DFT results

crystal, space group, case, experimental value, method, remark, result
SnInAg6, "P-6m2, hexagonal", -, -, PET-OMAD-S (machine-learned potential), -, formation energy from the elements -0.1 eV atom⁻¹
WSSe, P-6m2, -0.5% biaxial strain in the (0001) plane, "WSSe (P3m1): optical gap = 1.89 eV (film, 1 layer, 4 K, reflectance contrast and photoluminescence)", GW (G0W0@PBE), -, calculated band gap Eg 1.3 eV
Pd6MnZr, "P4/mmm, tetragonal", -, -, HSE12s, -, calculated band gap Eg 0.0 eV
Ga2CuNiZn4, "P4/mmm, tetragonal", -, -, PBEsol+SOC, -, calculated band gap Eg 0.0 eV
Ge2Bi2S5, "P-3m1, trigonal", +1.2% biaxial strain parallel to (0001), -, r²SCAN+rVV10, -, strong-absorption onset (α = 10 μm⁻¹) 1.550 eV; R at 589 nm 50.26 %; index of refraction n for 589 nm light 5.181; absorption index k at 589 nm 1.861; index of refraction n for 193 nm light 0.858; absorption index k at 193 nm 1.705
Nb2TiSi2, "P4/mbm, tetragonal", "(001)-plane biaxial strain: -2.25%, cell clamped out of plane", -, r²SCAN, -, average nearest-neighbour interatomic distance 2.467 Å; shortest center-to-vertex distance in the Nb coordination polyhedron 2.538 Å; maximum first-shell Nb–neighbour separation r_max 2.638 Å
Pb3GeSe4, "R-3m, rhombohedral", -, -, PET-MAD-S 1.6 (machine-learned potential), doubtful: it includes the strain energy of another functional's geometry, formation energy from the elements -0.4 eV atom⁻¹
CdLiBN2, "I-4m2, tetragonal", -, -, r²SCAN, -, bulk elastic modulus 82 GPa
CoRh2As, "I4/mmm, tetragonal", -, -, HSE06, -, calculated band gap Eg 0.0 eV
Rb2GeBr2I2, "I4/mmm, tetragonal", -, -, HSEsol, -, conduction-band effective mass 0.19 m_0
ZrSnPtS6, P3m1, -, -, PET-MAD-S 1.6+D3(BJ) (machine-learned potential), -, elastic modulus C44 13.73 GPa; polycrystalline Poisson's ratio ν (Hill average) 0.240
L12 Cu3Pd, "Pm-3m, cubic", +2% uniaxial strain parallel to [001], -, LDA (VWN), -, density of electronic states g(E) within roughly 0.2 eV on either side of the Fermi level 0.389 states/eV per atom; ⟨vF⟩ 6.775 10⁵ m/s
KAuCl4, C2/c, on the lattice of RbAuCl4, -, HSE06, -, calculated smallest valence-to-conduction band gap at the same k-point 3.253 eV
Cu2NaSbS4, "I-42m, tetragonal", -, -, HSE06, -, calculated smallest valence-to-conduction band gap at the same k-point 1.416 eV
NaGaW2O8, P-3m1, -, -, PET-OMAD-S (machine-learned potential), -, volume per atom 15 Å³ per atom
AlFe2V, "Fm-3m, cubic", -, -, PBEsol, -, frequency of the lowest Γ-point optical mode (negative values denote imaginary frequencies) 236.8 cm^-1